First-principles data

ScFe6B6 in Cmmm by DFT-r2SCAN → formation energy -0.30 eV/atom
LaMgSn in Pnma by DFT-r2SCAN → formation energy -0.70 eV/atom
Cl3 Y1 in Cmcm by r²SCAN+D4 → formation energy -2.68 eV/atom [experiment: Cl3 Y1 (C2/m): formation enthalpy -1000 kJ/mol, or -2.5911 eV/atom (single crystal, 298 K)]
Cs1 Nb2 Se4 in Pmm2 by DFT-r2SCAN → formation energy -1.23 eV/atom
Zn2SiO4 in Fddd by DFT-r2SCAN → formation energy -2.20 eV/atom [experiment: Zn2SiO4 (R-3): formation enthalpy -1643.1 kJ/mol (298 K)]
CaF2-type UN$_{2}$, without spin polarization by r²SCAN+rVV10 → formation energy -1.61 eV/atom
cubic CoO in Fm-3m by r²SCAN+U → formation energy -1.23 eV/atom [experiment: formation enthalpy -237.9 kJ/mol (cubic, 298.15 K)]
Ac1 I5 Ra1 in P2$_{1}$/m by r²SCAN+rVV10 → formation energy -1.86 eV/atom
Cu1 Ga1 in P6/mmm by DFT-r2SCAN → formation energy -0.09 eV/atom
Au1 Mg3 Pd2 in Cmmm by DFT-r2SCAN → formation energy -0.68 eV/atom
Ba3 O9 Sn1 Ti2 in P-3m1 by r²SCAN+rVV10 → formation energy -3.18 eV/atom
Cs2 O2 Zn1 in P2$_{1}$/c by DFT-r2SCAN → formation energy -1.39 eV/atom
sulvanite-type Cu$_{3}$NbS$_{4}$ by HSE06+D3 → formation energy -0.62 eV/atom
LaRhO3 in R-3c by DFT-r2SCAN → formation energy -2.37 eV/atom
MgTiO2 in P63/mmc by DFT-r2SCAN → formation energy -2.84 eV/atom
γ-MgH2 in Pbcn by DFT-PBEsol → formation energy -0.21 eV/atom [experiment: MgH2 (rutile, P42/mnm): formation enthalpy -75.3 kJ/mol]
O4 P1 Sb1 in P2$_{1}$/m by BEEF-vdW → formation energy -1.87 eV/atom
C15 YIr2 in Fd-3m by DFT-PBE → formation energy -0.80 eV/atom [experiment: formation enthalpy -178.2 kJ/mol, or -0.6156 eV/atom (powder, direct synthesis calorimetry at 1473 K)]
Zn2CO4 in Pnma by DFT-r2SCAN → formation energy -1.43 eV/atom
Ag1 In1 Mg2 Te4 in I-4 by DFT-r2SCAN → formation energy -0.71 eV/atom
PmRhAs in I41md by DFT-r2SCAN → formation energy -1.25 eV/atom
Pd5CdAs in P4/mmm by DFT-r2SCAN → formation energy -0.41 eV/atom
Am1 Ba1 O2 in R-3m by DFT-r2SCAN → formation energy -2.76 eV/atom
B1 Mg3 N3 in P4/mmm by DFT-r2SCAN → formation energy -0.99 eV/atom
Ac1 Ir1 Si1 in I4$_{1}$md by DFT-r2SCAN → formation energy -0.94 eV/atom
ErPdGa2 in Cmcm by DFT-r2SCAN → formation energy -0.86 eV/atom
Be3 K2 S4 in P-4m2 by DFT-r2SCAN → formation energy -1.06 eV/atom
F1 Lu1 O1 in Fddd by DFT-r2SCAN → formation energy -4.10 eV/atom
Hf1 Ni2 Si2 in I4/mmm by DFT-r2SCAN → formation energy -0.77 eV/atom
Co1 Ge3 Tb1 in Cmmm by DFT-r2SCAN → formation energy -0.52 eV/atom
fluorite-type BaBr$_{2}$ by r²SCAN+rVV10 → formation energy -2.53 eV/atom [experiment: BaBr2 (Pnma): formation enthalpy -757.2 kJ/mol, or -2.616 eV/atom (quoted from a thermochemical compilation)]
Ba2 Cs2 Te3 in I2$_{1}$3 by DFT-r2SCAN → formation energy -1.67 eV/atom